Calculated properties

[rigid-ion Morse (force field)] magnesium titanate (MgTiO3) (I4/m): elastic constant C44 = 33.43 GPa, Poisson's ratio (Hill average) = 0.301, longitudinal speed of sound in a polycrystal = 6.744 km/s, transverse speed of sound in a polycrystal = 3.599 km/s, elastic Debye temperature = 487.9 K; vs measured: MgTiO3 (R-3): Debye temperature 687 K (from elastic constants, from the density and sound velocities measured by Liebermann); MgTiO3 (ilmenite structure, R-3): longitudinal speed of sound 8.38 km/s (polycrystal), transverse speed of sound 4.49 km/s (polycrystal)
[BLYP] ordered Zr0.5Ti0.5N (C2/m) (remark: doubtful: it includes the strain energy of another functional's geometry): energy relative to the C2 order = -3.616 meV/atom